First-principles data

Q: What does LAK give for MoCoB (Pnma) (-1% biaxial strain in the (010) plane)?
A: The volume is 10.3 Å³/atom.
As measured, unstrained MoCoB (Pnma) has a volume of 10.39 Å³/atom (diffraction).

Task: estimate the PBE result for B2 TiCo (Pm-3m) (remark: doubtful).
Answer: volume 13.2 Å³/atom

Q: What does PBE give for InLiO (P4/mmm)?
A: The volume is 13.8 Å³/atom.

Q: What does PBE give for SnSiGe2 (P3m1)?
A: The volume is 26.1 Å³/atom.

Q: What does EAM (force field) give for fluorite-type Al$_{2}$Cu (Fm-3m)?
A: The volume is 15.2 Å³/atom.
Experimentally, Al2Cu (I4/mcm) has a volume of 14.96 Å³/atom (diffraction).

Q: What does PBEsol+D3(BJ) give for 4H-germanium carbide (P6$_{3}$mc)?
A: The volume is 11.8 Å³/atom.

Q: What does PBE+D3(BJ) give for ordered In$_{0.5}$Ga$_{0.5}$S (P6$_{3}$mc)?
A: The volume is 23.8 Å³/atom.

Q: What does PET-MAD-S 1.6 (machine-learned potential) give for ordered W$_{0.5}$Mo$_{0.5}$O$_{3}$ (P4/nmm) (at 10 GPa)?
A: The volume is 13.1 Å³/atom.

Q: What does PBE give for Sr$_{2}$Ag$_{5}$Zn$_{5}$ (P6mm) (+1.5% biaxial strain in the (0001) plane)?
A: The volume is 21.1 Å³/atom.

Task: estimate the PBE result for Lu$_{2}$CoSn$_{4}$ (Cmcm).
Answer: volume 23.0 Å³/atom

Q: What does PBE give for Sr$_{2}$HfTiO$_{6}$ (P4/mcc)?
A: The volume is 13.2 Å³/atom.

Task: estimate the r2SCAN+D3(BJ) result for Se (P3121) (remark: doubtful: it relaxed to a cell whose proportions differ from the given one's by over 8%).
Answer: volume 27.0 Å³/atom
When it is measured, the volume is 27.10 Å³/atom (diffraction).